When TiVSi2 in Pmm2 is calculated with r²SCAN, the formation energy is -0.41 eV/atom.

We ran r²SCAN+rVV10 on InGaN$_{2}$ in P3m1 and found that its theoretical band gap is 0.64 eV. Measurements on In0.5Ga0.5N (alloy, wurtzite, P63mc) find a band gap of 1.75 eV (film, 295 K, optical absorption).